compound & space group & system & method & calculated VBM–CBM gap [eV] & experimental value \\
\hline
Mn4Fe & I4/m, #87 & - & DFT (PBEsol) & 0.00 & - \\
Pd2Pb2SeS & Pc, #7 & SL with (m, n) = (2, 2) & r2SCAN meta-GGA & 0.00 & - \\
Ir2Rh4Al3Ga3 & Pmmm, #47 & SL with (m, n) = (2, 2) & DFT (PBEsol) & 0.00 & - \\
montroydite (HgO) & Pnma & - & HSE06+D3(BJ) & 2.24 & band gap 1.9 eV (powder) \\